First-principles data

| compound | symmetry | case | functional | remark | result | observed |
|---|---|---|---|---|---|---|
| ordered MnSe₀.₂₅Te₀.₇₅ | P4mm, tetragonal | (001)-plane biaxial strain: +0.5% | PBE | - | maximum local spin moment 3.612 Bohr magnetons | - |
| Pd₉FeMn₂ | P4/mmm, tetragonal | - | PBEsol | - | maximum local spin moment 3.892 Bohr magnetons | - |
| VBiPb₂O₆ | P4/mmm, tetragonal | - | HSE06 | not the ground state | maximum local spin moment 0.770 Bohr magnetons | - |
| Y3Pd4FeSn5 | C2/m | - | PBE | - | maximum local spin moment 2.370 Bohr magnetons | - |
| Ni6Tl4B | P63/mmc | - | PBE | - | maximum local spin moment 0.000 Bohr magnetons | - |
| MnCd₂SiO₆ | Fm-3m, cubic | - | PBEsol | not the ground state | maximum local spin moment 2.252 Bohr magnetons | - |
| rhodochrosite (MnCO₃) | R-3c, rhombohedral | (0001)-plane biaxial strain: -3% | PBE | - | maximum local spin moment 4.470 Bohr magnetons; strain energy E_s 13.19 meV/atom; mean in-plane stress (negative in compression) -6.510 GPa | unstrained MnCO3 (calcite, R-3c): ordered moment = 5 μB (for Mn) |
| MoCrFe₂O₈ | C2/m, monoclinic | - | r2SCAN | - | maximum local spin moment 3.750 Bohr magnetons | - |
| TiRuSrBaO₆ | I-4m2, tetragonal | - | HSE06 | - | maximum local spin moment 1.177 Bohr magnetons | - |
| Mn₂BiScO₆ | R3, rhombohedral | - | PBEsol | - | maximum local spin moment 4.622 Bohr magnetons | - |
| EuFe4Si2 | P42/mnm | - | PBE+U | - | maximum local spin moment 6.680 Bohr magnetons | - |
| Al₂MnB₆ | C2/m, monoclinic | - | PBEsol | doubtful | maximum local spin moment 1.762 Bohr magnetons | - |
| pyrophanite (TiMnO₃) | R-3, rhombohedral | same cell size and shape as ZnTiO₃ | r2SCAN | - | maximum local spin moment 4.419 Bohr magnetons | unstrained TiMnO3 (I, R-3): ordered moment = 4.55 μB (for Mn, neutron diffraction) |
| Mn₂InCuO₆ | C2/c, monoclinic | - | r2SCAN | - | maximum local spin moment 3.580 Bohr magnetons | - |
| Tl2Ti3VO9 | C2/m | - | r2SCAN | - | maximum local spin moment 1.010 Bohr magnetons | - |
| FeBiO₃ | P4mm, tetragonal | (001)-plane biaxial strain: +3% | LDA+U | - | maximum local spin moment 4.073 Bohr magnetons | unstrained FeBiO3 (rhombohedrally distorted perovskite, R3c): ordered moment = 4.11 μB (single crystal, for Fe) |